Simulation summary

Calculations on Cu3Mn2O6Sb in C2/m with r2SCAN+U yield a D_calc of 5.57 g/cm^3 and an E_hull (compound itself excluded from the hull) of 9 meV/atom. Calculations on Cu2SnTaTe5 in P1 with r2SCAN+rVV10 yield a calculated band gap Eg of 0.00 eV. Calculations on AgCuFe2Se4 in I-4 with HSE06 yield a formation energy from the elements of -0.42 eV/atom. Calculations on MoN4Sc2 in P4/nmm with r2SCAN yield a formation energy from the elements of -1.22 eV/atom. Calculations on AgGaHg2Te4 (101) in I-42m with r2SCAN+rVV10 (remark: perhaps lowered by a distortion) yield an E_surf of 0.34 J/m². Calculations on AgBiS (102) in Pnma with r2SCAN+rVV10 yield an E_surf of 0.47 J/m². With r2SCAN, we obtain for Pa6GaSi in Fm-3m a cell volume per atom of 22.3 Å³ per atom. Calculations on Ba2CrS4 (010) in Pnma with r2SCAN yield an E_surf of 0.37 J/m². With r2SCAN+rVV10, we obtain for half-Heusler LuPtSb in F-43m a shear modulus of 58 GPa and a Young modulus of 150 GPa. With r2SCAN, we obtain for CaIrO4 in C2/c a cell volume per atom of 11.8 Å³ per atom. Calculations on modified-fluorite O2Ru (111) with r2SCAN yield an E_surf of 1.46 J/m². Calculations on brownmillerite-type Ca2FeMnO5 with r2SCAN+U yield a D_calc of 4.07 g/cm^3 and an E_hull (compound itself excluded from the hull) of 6 meV/atom. With r2SCAN+D4, we obtain for Ir2Si3Te3 in R-3 a D_calc of 8.23 g/cm^3 and an E_hull (compound itself excluded from the hull) of 8 meV/atom. Calculations on Mn6Nb2V in Cm with r2SCAN yield a cell volume per atom of 14.3 Å³ per atom. With HSE06, we obtain for ordered Hg0.2Cd0.8Te in R3m a calculated direct gap Eg^dir of 1.03 eV and a calculated energy gap including spin-orbit interaction of 0.73 eV. In experiments on Hg0.2Cd0.8Te (alloy, F-43m), the band gap is 1.05 eV (300 K, optical transmission). With r2SCAN, we obtain for TaZn2 in Fd-3m (treated as non-magnetic) a D_calc of 11.87 g/cm^3, a cohesive energy of 3.79 eV/atom and an electronic density of states at the Fermi level N(EF) of 0.376 per eV per atom.